At the OFR2 level, RuCoYGe2 [I-4m2, #119] shows a computed energy band gap of 0.0 eV.

According to DFT-PBEsol, InZn2P2 [I4/mmm, #139] has a density of states N(E) averaged over approximately EF ± 0.2 eV of 0.384 states/eV per atom, a single-crystal elastic constant C11 of 83.70 GPa, a single-crystal elastic constant C12 of 43.81 GPa, a single-crystal elastic constant C13 of 30.17 GPa, a single-crystal elastic constant C33 of 50.07 GPa and a single-crystal elastic constant C44 of -14.61 GPa.

At the DFT-PBEsol level, niobium diarsenide [Pa-3, #205] shows a density of states N(E) averaged over approximately EF ± 0.4 eV of 1.250 states/eV per atom and a relative energy E_rel (reference: C2/m structure) of 776.8 meV atom⁻¹.

At the GFN1-xTB (tight binding) level, W2TiS5Te [Cm] (+1% biaxial strain in the (001) plane, other dimensions held) (remark: doubtful: it relaxed to a cell whose proportions differ from the given one's by over 8%) shows a computed energy band gap of 0.0 eV.

At the DFT-r2SCAN level, Cu2CaGeSe4 [I-4, #82] shows a median of the optical transition energies of 3.309 eV.

According to r2SCAN+rVV10, PbClI [Pnma, #62] has an E_form of -1.2 eV/atom.

According to DFT-r2SCAN, boron antimonide [P42/mnm, #136] has a computed smallest valence-to-conduction band gap at the same k-point of 0.919 eV.

According to DFT (LDA), Co3RuGeSi3 [R3, #146] ((0001)-plane biaxial strain: -3%) has a density of states N(E) averaged over approximately EF ± 0.2 eV of 0.705 states/eV per atom and a maximum local spin moment of 0.004 Bohr magnetons.

According to PET-OMat-S (machine-learned potential), CoNi12Au3 [P4/mmm] has a single-crystal elastic constant C44 of 97.84 GPa, a ν_VRH of 0.327, a longitudinal sound velocity vl (polycrystalline) of 4.961 km/s, an isotropic aggregate VS of 2.514 km/s and a θD from the mean sound velocity of 365.2 K.

At the DFT-PBEsol level, Pt7Mn [Cmmm, #65] shows a computed energy band gap of 0.0 eV.

At the DFT-r2SCAN level, 2H-ScCuO2 [P63/mmc] (+1.5% uniaxial strain along [0001], other dimensions held) shows an elastic strain energy of 3.225 meV atom⁻¹ and a σ (uniaxial, tension positive) of 5.691 GPa.

According to r2SCAN+D3(BJ), TCNE [P21/c, #14] has a cell volume per atom of 15 A^3/atom.

According to DFT-PBEsol, SnGe3O8 [C2/m, #12] (uniaxial [100] strain of +1%) has an effective mass of electrons of 0.21 mₑ.

At the DFT-r2SCAN level, AlPtAgTi [I-4m2, #119] shows a density of states N(E) averaged over approximately EF ± 0.2 eV of 0.391 states/eV per atom and a Fermi velocity averaged over the Fermi surface of 2.901 10⁵ m/s.

According to r2SCAN+D3(BJ), C10H2F4O2S [P-1, #2] (under an applied pressure of 2 GPa) has a cell volume per atom of 10 A^3/atom. In experiments on C10H2F4O2S (P-1) at ambient pressure, the volume is 11.88 Å³/atom (120 K, diffraction).

According to EV93, La3TiAl2O9 [P-3m1] has a density of states N(E) averaged over approximately EF ± 0.4 eV of 0.349 states/eV per atom, a spin polarization near EF of 60.90 % and a maximum local spin moment of 0.662 Bohr magnetons.

At the WC level, In4SnC2Te [P-6m2] shows a density of states N(E) averaged over approximately EF ± 0.2 eV of 0.363 states/eV per atom.

At the DFT-PBEsol level, Hf2SiGeO8 [Cmmm, #65] shows an isotropic aggregate VS of 4.041 km/s and a θD from the mean sound velocity of 612.1 K.

According to DFT-HSE06, SrHOCl [P63mc, #186] ((11-20)-plane biaxial strain: +1.5%) has a computed energy band gap of 6.5 eV.

At the rVV10 level, VZrS3Se [Pm, #6] (uniaxial [010] strain of +1.5%) shows a lattice constant a of 5.848 Å, a lattice parameter b of 3.580 Å, a cell parameter along the c axis of 6.123 Å, a crystallographic density Dx of 4.111 g/cc, an average distance from each atom to its closest neighbor of 2.472 Å and a smallest first-neighbour distance of vanadium of 2.430 Å.

According to TM, Ta2Sn2O7 [C2/m, #12] (+3% biaxial strain parallel to (001), zero out-of-plane strain) has a computed smallest valence-to-conduction band gap at the same k-point of 2.228 eV.

At the DFT-PBEsol level, Ga3Ta5 [I4/mcm, #140] shows a density of states N(E) averaged over approximately EF ± 0.4 eV of 0.584 states/eV per atom.

According to DFT-PBEsol, CuO [R3m] (+0.8% biaxial strain in the (0001) plane) has a density of states N(E) averaged over approximately EF ± 0.2 eV of 1.200 states/eV per atom, an elastic strain energy of 0.607 meV atom⁻¹ and a ⟨σ∥⟩ (tension positive) of 1.107 GPa.

At the LDA+U level, Cr3Fe2O12 [P21/c, #14] (remark: not the ground state; doubtful: the cell isn't fully relaxed) shows a cell volume per atom of 13 A^3/atom.